DFT results

rigid-ion Morse (force field) run on rutile tin dioxide (P42/mnm) finished: volume = 12.0 Å³/atom; vs measured: volume = 11.91 Å³/atom (diffraction)
PBEsol run on 3C-silicon carbide (F-43m), -1% [001] uniaxial strain finished: volume = 10.3 Å³/atom; vs measured: unstrained SiC (F-43m): volume = 10.35 Å³/atom (diffraction)
PBEsol run on tantalum trialuminide (TaAl3) (P4/mmm) finished: volume = 16.4 Å³/atom; vs measured: TaAl3 (I4/mmm): volume = 15.75 Å³/atom (293 K, diffraction)
PBEsol run on Li3Au (Fm-3m), -1.5% [001] uniaxial strain finished: volume = 15.0 Å³/atom; vs measured: unstrained Li3Au (Fm-3m): volume = 15.64 Å³/atom (diffraction)
PET-OMAD-S (machine-learned potential) run on molybdenum phosphide (MoP) (P-6m2), -1% [11-20] uniaxial strain finished: volume = 14.0 Å³/atom; vs measured: unstrained MoP (P-6m2): volume = 14.35 Å³/atom (diffraction)
SevenNet-l3i5 (machine-learned potential) run on hexagonal nickel selenide finished: volume = 15.4 Å³/atom; vs measured: volume = 15.51 Å³/atom (diffraction)
PBE run on Na4H3Cl (Pm-3m) finished: volume = 17.8 Å³/atom
r2SCAN run on indium (In) (R-3m) finished: volume = 32.7 Å³/atom; vs measured: In (I4/mmm): volume = 26.02 Å³/atom (diffraction)